DFT results

Compound  Space group  System  Theory  Remark  Calculated bandgap [eV]  expt.
AlB2-type MnB2  P6/mmm  +2.25% shear strain between [0001] and [11-20]  PBEsol+DMFT  -  0.0  unstrained MnB2 (P6/mmm): band gap 0 eV (a metal, no gap)
In<sub>2</sub>GaN<sub>3</sub>  #36  -  HSEsol  -  1.2  -
MgO<sub>2</sub>  #205  uniaxial strain ∥ [001]: +1.5%  hybrid DFT (HSE06)  -  6.5  MgO2 (Pa-3): optical gap 4.41 eV (nanostructure, UV-Vis absorption)
Ta2Ni  Fmmm  -  DFT (r2SCAN)  -  0.0  Ta2Ni (C16, I4/mcm): band gap 0 eV (a metal, no gap)
BaCaIrAgN  #74  under biaxial strain of +1% in the (001) plane, other dimensions fixed  hybrid DFT (HSE06)  -  0.0  -
AlBP2  P3m1  +1.5% uniaxial strain along [1-100], other dimensions held  DFT-PBEsol  -  0.3  -
HfO<sub>2</sub>  #137  -  MN15  -  7.8  HfO2 (phase not stated): band gap 5.8 eV (approximate value)
ScPdSi  #194  at the lattice parameters of LaPdSi  HISS  -  0.0  unstrained ScPdSi (Pnma): band gap 0 eV (a metal, no gap)
CuPt-type InAlP<sub>2</sub>  -  uniaxial strain ∥ [0001]: +1%  hybrid DFT (HSE06)  -  2.0  Al0.5In0.5P (alloy, F-43m): smallest direct gap 2.69 eV (film, 5 K)
HfTa<sub>3</sub>P<sub>2</sub>  #107  -  hybrid DFT (HSE06)  -  0.0  -
Sc2CuAgSn2S6  Cm  -1% uniaxial strain along [100]  CAM-B3LYP  -  3.8  -
K<sub>2</sub>AgNbO<sub>4</sub>  #82  at the lattice parameters of K<sub>2</sub>NaNbO<sub>4</sub>  HISS+SOC  -  4.4  -
CoGa2Se4  I-42m  -  rev-vdW-DF2+U+SOC  -  1.2  -
AlGe<sub>2</sub>Sb  #122  -  hybrid DFT (HSE06)  -  0.8  -
YSeF  #129  -  hybrid DFT (HSE06)  -  1.9  -
Ba<sub>2</sub>Ag<sub>2</sub>SeTeF<sub>2</sub>  #99  (100) plane strained biaxially by +3%  hybrid DFT (HSE06)  -  1.9  -
YAgSSe  #4  -  DFT (LDA)  -  0.9  -
NaLaTi<sub>2</sub>O<sub>6</sub>  #12  -  DD-RSH-CAM  -  7.1  -
Ga<sub>3</sub>AlAs<sub>2</sub>Sb<sub>2</sub>  #156  (11-20) plane strained biaxially by -2%  optPBE-vdW  -  0.0  -
La<sub>2</sub>GeSi  #26  -  hybrid DFT (HSE06)  -  0.0  -
NaGaS<sub>2</sub>  #164  at the lattice parameters of NaInS<sub>2</sub>  hybrid DFT (HSE06)  -  2.4  -
Ag<sub>2</sub>POF<sub>5</sub>  #44  -  PBEsol+U  doubtful: it relaxed to a cell whose proportions differ from the given one's by over 8%  1.9  -
IrRh<sub>4</sub>Al<sub>5</sub>  #83  -  DFT (r2SCAN)  -  0.0  -
GaIn<sub>3</sub>P<sub>3</sub>Sb  #8  -  MS-B86bl  -  0.0  -
AgBaIrH<sub>6</sub>  #216  -  DD-RSH-CAM  -  5.4  -
Li2AgCu2  I4/mmm  -  vdW-DF-cx  -  0.0  -
In<sub>3</sub>Al<sub>3</sub>NP<sub>5</sub>  #156  at p = 3 GPa  DFT-PBEsol  -  0.0  -
CuGaSeTe  #24  -  HSEsol+SOC  -  1.1  CuGaSeTe (I-42d): band gap 1.5 eV (film, optical transmittance and reflectance)
TaO<sub>2</sub>  #164  -  HSE06+D3(BJ)  -  0.0  TaO2 (P42/mnm): band gap 0.3 eV (film, spectroscopic ellipsometry)
WSnO<sub>4</sub>  #198  -  hybrid DFT (HSE06)  -  5.0  optical gap 2.91 eV (β, powder, microcubes)
TiNb3C4  Pm-3m  on the lattice of Nb3CrC4  hybrid DFT (HSE06)  -  0.0  -
AgCuIn<sub>2</sub>Te<sub>4</sub>  #82  at p = 4 GPa  hybrid DFT (HSE06)  -  1.2  -